Simulation summary

## BaTe3 (P-421m)
r²SCAN results
bulk modulus B: 26 GPa

## Ni3AlO6 (R3)
r²SCAN results
atomic volume: 9 A^3/atom

## intermetallic VFeCoGa (F4̄3m, #216)
r²SCAN results
magnetic moment per atom: 0.0 μ_B/atom

## barium indium arsenide BaInAs (Pnma, #62)
r2SCAN+rVV10 results
atomic volume: 32 A^3/atom

## C₆H₄BO₂Br (C2/c, #15)
derived from diffusion Monte Carlo on cohesion (with LDA's fixed nodes) and from the RPA on formation and cohesion (on r2SCAN's orbitals) results
cohesive-energy deficit in the random-phase approximation (RPA): 0.32 eV atom⁻¹

## Mg2Au3Ga (P-3m1)
r²SCAN results
bulk modulus B: 97 GPa

## manganese iron silicide Mn₃FeSi₄ (R3, #146), double counting: fixed, bands: r2scan, kelvin: 600
r2SCAN+DMFT at 600 K with a fixed double counting results
relative DMFT spectral weight of the magnetic ions at the poorer gap edge (taken as 0 for no gap or a gap set by a wide band): 0.00 %
DMFT average long-lived local moment per Fe atom: 0.28 μB

## hafnium titanium nitride Hf₂TiN₃ (P6₃mc, #186)
r²SCAN results
mass density: 11.31 g/cc
E_compound − E_competing phases: 48 meV/atom
cohesion energy: 7.17 eV atom⁻¹
DOS at EF: 0.38 per eV per atom

## wurtzite-derived Mg₂PN₃
r²SCAN results
rigidity modulus: 94 GPa
Young modulus: 237 GPa

## nickel cadmium germanide Ni₃CdGe₂ (P6/mmm, #191)
r²SCAN results
formation energy from the elements: -0.2 eV atom⁻¹

## intermetallic Fe₇Ni₂ (P3̄m1, #164)
r²SCAN results
atomic volume: 12 A^3/atom

## intermetallic DyFe₅Al₇ (Imm2, #44)
r²SCAN results
remark: 4f moments left out
magnetic moment per atom: 0.8 μ_B/atom
experimental value: DyFe5Al7 (alloy, I4/mmm): saturation moment per atom = 0.1615 μB (2 K, magnetization along the easy [100] axis)